When orthorhombic SnSi4C in Imm2 is calculated with r2SCAN (remark: without LO-TO splitting), the highest phonon wavenumber at q = 0 (without LO–TO splitting) is 557 cm⁻¹.
When tetragonal ordered In0.125Ga0.75Al0.125N in P-42m is calculated with r2SCAN+SOC, the volume per atom is 12 Å³ per atom.
When rhombohedral Al2B3N5 in R3m (-1.5% biaxial strain in the (0001) plane) is calculated with r2SCAN, the calculated direct band gap is 4.225 eV.
Measurements on CdSe (P63mc) find a volume of 28.05 Å³/atom (diffraction). We ran optB88-vdW on CdSe in P42/mnm and found that its volume per atom is 31 Å³ per atom.
When cubic ordered HfAuIn0.25Ga0.75 in P-43m is calculated with r2SCAN, the volume per atom is 21 Å³ per atom.
We ran HISS+SOC on K3AuI2 in I4/mmm and found that its electron effective mass m* is 0.62 m₀.
We ran PET-MAD-S 1.6 (machine-learned potential) on TiCuGe in P-62m and found that its lowest q = 0 optical phonon frequency ν_opt (minus sign if imaginary) is 107.3 cm⁻¹.
We ran HSE06 on rhombohedral Sr2RuGa in R3m (+1.5% biaxial strain in the (0001) plane, other dimensions held) (remark: without LO-TO splitting) and found that its highest phonon wavenumber at q = 0 (without LO–TO splitting) is 224 cm⁻¹.
When trigonal BaInGeH in P3m1 is calculated with HSE06, the enthalpy of formation is -0.5 eV atom⁻¹.
When YAu2As2 in P-3m1 is calculated with HSE06, the calculated electronic band gap is 0.0 eV.
When orthorhombic BAl2N3 in Cmc2_1 is calculated with evGW0@r2SCAN, the calculated electronic band gap is 6.5 eV.
We ran HSE06 on trigonal In2AlN3 in P-3m1 and found that its calculated electronic band gap is 2.2 eV.
When W2Co3Al in Cmmm is calculated with r2SCAN (remark: doubtful: a missing or small moment may come from starting with too little spin, or none; without LO-TO splitting), the highest phonon wavenumber at q = 0 (without LO–TO splitting) is 442 cm⁻¹.
When hexagonal WVMo2S8 in P-6m2 is calculated with r2SCAN+D3(BJ), the enthalpy of formation is -1.1 eV atom⁻¹.
When rhombohedral ordered Mg0.4Hg0.4Zn0.2S in R3m is calculated with LAK, the calculated electronic band gap is 1.2 eV.
We ran PBEsol on orthorhombic Hf2PtAl3 in Cmmm (on the lattice of Ti2PtAl3) and found that its N(E) within ~0.2 eV of EF is 0.512 states/eV per atom.
When tetragonal Nb3Pd2 in I4/mmm (-1.5% biaxial strain in the (001) plane) is calculated with TPSS, the calculated electronic band gap is 0.0 eV.
We ran HSE06 on rhombohedral ordered In0.2Ga0.8P0.6As0.4 in R3m (remark: without LO-TO splitting) and found that its highest phonon wavenumber at q = 0 (without LO–TO splitting) is 385 cm⁻¹.
When tetragonal ordered CdS0.75Se0.25 in I4/mmm (-2% uniaxial strain along [100]) is calculated with r2SCAN, the calculated direct band gap is 1.323 eV.
We ran PBEsol on orthorhombic SnPb3STeSe2 in Pmm2 and found that its mean separation ⟨d⟩ between selenium and its 6 closest neighbors is 3.068 angstrom.
We ran r2SCAN+D3(BJ)-ATM on trigonal Sc2C in P-3m1 (+1% biaxial strain in the (0001) plane, other dimensions held) and found that its N(E) within ~0.2 eV of EF is 0.794 states/eV per atom, its mean magnitude of the group velocity on the Fermi surface is 2.172 10⁵ m/s, its strain energy per atom is 2.835 meV/atom and its avg. in-plane stress (+ = tension) is 2.521 GPa.
When monoclinic Ti2Ta3 in C2/m is calculated with HSE06, the bulk modulus is 167 GPa.
When trigonal Ta2TiCo9 in P-3m1 is calculated with EAM (force field), the GH is 72.04 GPa, the Young's modulus E in the Hill approximation is 192.4 GPa, the ω_max(Γ) of the simulation cell is 340.6 cm⁻¹, the ΔE_mix vs. Pm-3m TiCo3 and Pm-3m TaCo3 is -0.545 meV/atom, the ν_VRH is 0.335 and the longitudinal acoustic velocity (polycrystalline average) is 5.277 km s⁻¹.
We ran r2SCAN on tetragonal Ti4IrPt in P4/mmm and found that its D_calc is 10.31 g cm⁻³, its mean NN distance is 2.704 angstrom, its unit-cell edge length a is 3.095 angstrom, its lattice parameter c is 9.738 angstrom and its mean bond length between the Pt site and its 8 nearest neighbours is 2.715 angstrom.